Simulation summary

crystal & space group & system & measured & method & computed band gap [eV] \\
\hline
Hf-Mn-Pd compound Hf₃MnPd₁₂ & P4/mmm, No. 123 & - & - & hybrid DFT (HSE06) & 0.00 \\
NbPtS₃Se & P3m1, No. 156 & - & - & DFT (r2SCAN) & 0.00 \\
Nb₂Re₂S₅Te₃ & P3m1, No. 156 & biaxial ε∥ = +2%, (0001) plane & - & N12-SX & 0.00 \\
Mg2Ga2O2Se3 & P-3m1 & - & - & HSE06+D3(BJ) & 1.07 \\
bismuth aluminum oxide (BiAlO₃) & P2₁/m, No. 11 & - & - & GAM & 2.58 \\
ZrMoSi & P-62m & - & - & PBEsol+DMFT & 0.00 \\
K-Au-Sn compound K₃AuSn₄ & Pmmn, No. 59 & under 3 GPa & - & M06-SX & 0.81 \\
Ti9In2GaN3 & P-3m1 & - & - & LAK & 0.00 \\
barium iron cobalt phosphide (BaFeCoP₂) & I4̄m2, No. 119 & - & - & DFT (r2SCAN) & 0.00 \\
MnTeS₂ & R3̄m, No. 166 & biaxial ε∥ = -2%, (0001) plane & - & r2SCAN-L & 0.00 \\
WCl6 & P-31m & - & - & hybrid DFT (HSE06) & 2.48 \\
lead tin magnesium telluride (Pb₃SnMgTe₅) & R3m, No. 160 & under uniaxial strain of -3% in the [112̄0] direction & - & DFT (r2SCAN) & 0.64 \\
aluminum hydride & R3̄c, No. 167 & under 15 GPa & AlH3 (R-3c) at ambient pressure: optical gap = 3.72 eV (powder, UV-vis diffuse reflectance absorption edge) & HSE06@PBE & 3.90 \\
Mo-Cu compound Mo₄Cu₃ & Fmmm, No. 69 & under uniaxial strain of +3.6% in the [001] direction & - & hybrid DFT (HSE06) & 0.00 \\
BaAsF & Cmcm, No. 63 & - & - & HSE12 & 0.00 \\
AgHg₂GaS₂Se₂ & Cm, No. 8 & constrained to the AgCd₂GaS₂Se₂ lattice & - & hybrid DFT (HSE06) & 0.66 \\
Ti-Nb compound TiNb₄ & Fmmm, No. 69 & - & - & optB88-vdW & 0.00 \\
Ni-Ag compound Ni₄Ag₃ & I4/mmm, No. 139 & - & - & hybrid DFT (HSE06) & 0.00 \\
SrGaSiH & P3m1, No. 156 & - & - & PBE0 & 1.61 \\
iron copper silicide (FeCuSi) & Cmcm, No. 63 & under 16 GPa & - & hybrid DFT (HSE06) & 0.00 \\
lutetium zinc cadmium silicide (Lu₆Zn₄CdSi) & Cmmm, No. 65 & constrained to the Sc₆Zn₄CdSi lattice & - & hybrid DFT (HSE06) & 0.00 \\
gadolinium molybdenum oxide (Gd₂MoO₂) & I4/mmm, No. 139 & +2% strain along [001], no Poisson relaxation & - & hybrid DFT (HSE06) & 0.00 \\
Nb₂Co₃Si Laves phase & - & - & - & hybrid DFT (HSE06) & 0.00 \\
In5Ga3Te4Se4 & P3m1 & at 6 GPa & - & B1WC & 0.83 \\
sodium pyrosilicate & C2/m, No. 12 & - & - & sX-LDA & 3.76 \\
sodium aluminum hydride (Na₂AlH₅) & P4/mmm, No. 123 & biaxial ε∥ = +1.2%, (110) plane & - & r2SCAN+rVV10 & 2.30 \\
K2LaNb5O15 & P4/mbm & - & - & GW (G0W0 from r2SCAN) & 3.21 \\
antiperovskite Ca₃SnO & - & biaxial ε∥ = +0.75%, (110) plane & - & GW (G0W0 from r2SCAN) & 0.78 \\
rock-salt VN & Fm-3m & at 4 GPa & VN (NaCl type, Fm-3m) at ambient pressure: band gap = 0 eV (a metal, no gap) & GW (G0W0 from PBEsol) & 0.00 \\
C₁₂H₄F₄At₂O₂ & P1̄, No. 2 & - & - & HISS & 2.11 \\
Ti3Mo2Al & P4/mmm & - & - & v2-sregTM & 0.00 \\
GeBiSe₃ & R3̄, No. 148 & constrained to the SiBiSe₃ lattice & - & GW (G0W0 from HSE06) & 1.37 \\